Computed values

GaAs (P42/mnm)
functional: PBEsol
volume per atom: 23.9 A^3/atom
measured: GaAs (F-43m): volume = 22.59 Å³/atom (diffraction)

L12 CrPt3, Re_Cr defect, 1/8 substitution
functional: PBEsol
remark: doubtful
ΔE_sub: 0.90 eV

Ag2SnSe3 (Imm2), (010) face, t_film = 18.9 Å
functional: r2SCAN
E_vac − EF: 5.13 eV

CaNi2O5 (Cmcm), Cu_Ni defect, 25% Cu-doped
functional: PBEsol
remark: not the ground state
density of states within about 0.4 eV of the Fermi energy: 0.516 states/eV per atom
electron spin polarization in an energy window around EF: -22.57 %
maximum local spin moment: 0.844 Bohr magnetons